Formula & Symmetry & System & Method & Remark & Result & measured \\
\hline
pyrochlore Y$_2$Hf$_2$O$_7$ & - & (001) plane strained biaxially by -2% & GGA-PBEsol & - & density ρ 7.876 g cm⁻³; average distance from each atom to its closest neighbor 2.093 Å; d$_{min}$(Y–first shell) 2.229 Å; distance from Y to its farthest first-shell neighbor 2.456 Å; (001) out-of-plane strain 1.379 % & - \\
rock-salt GdS & - & - & GGA-PBEsol & not the ground state & density ρ 7.464 g cm⁻³; average distance from each atom to its closest neighbor 2.762 Å; cell length a 5.523 Å; average distance from the Gd site to its 6 nearest neighbors 2.762 Å & density = 7.26 g/cm³ (cubic), a = 5.56 Å \\
CuAlO2 & R3m & - & GGA-PBE & - & density ρ 4.427 g cm⁻³; average distance from each atom to its closest neighbor 1.837 Å; cell length a 3.128 Å; c-axis lattice parameter 16.27 Å; average distance from the Al site to its 4 nearest neighbors 1.838 Å & CuAlO2 (delafossite, R-3m): density = 5.06 g/cm³ \\
Co3 Ge1 Hf3 Si2 & P$\bar{6}$2m, No. 189 & - & GGA-PBE & - & density ρ 10.53 g cm⁻³; average distance from each atom to its closest neighbor 2.515 Å; cell length a 6.296 Å; c-axis lattice parameter 3.865 Å; average distance from the Hf site to its 7 nearest neighbors 2.723 Å & - \\
Co1 In1 Nb2 S2 & Pm, No. 6 & - & GGA-PBE & - & density ρ 7.048 g cm⁻³; average distance from each atom to its closest neighbor 2.351 Å; cell length a 5.249 Å; lattice constant b 3.291 Å; c-axis lattice parameter 6.130 Å; interaxial angle β in the conventional cell 109.5 ° & - \\
CsTlBr3 & Fm-3m & - & GGA-PBE & - & density ρ 4.606 g cm⁻³; average distance from each atom to its closest neighbor 3.116 Å; cell length a 11.85 Å; mean radius of the first coordination shell around the bromine site 2.808 Å & - \\
cubic SrSnO$_3$ & Pm$\bar{3}$m, No. 221 & - & GGA-PBE & - & density ρ 6.091 g cm⁻³; average distance from each atom to its closest neighbor 2.224 Å; cell length a 4.108 Å; average distance from the Sn site to its 6 nearest neighbors 2.054 Å & SrSnO3 (orthorhombic, Pnma): density = 6.56 g/cm³ (powder, X-ray density) \\
C1 N1 Ta1 V1 & P$\bar{6}$, No. 174 & - & r2SCAN meta-GGA & - & density ρ 10.01 g cm⁻³; average distance from each atom to its closest neighbor 2.024 Å; cell length a 5.100 Å; c-axis lattice parameter 5.700 Å; mean radius of the first coordination shell around the vanadium site 2.054 Å & - \\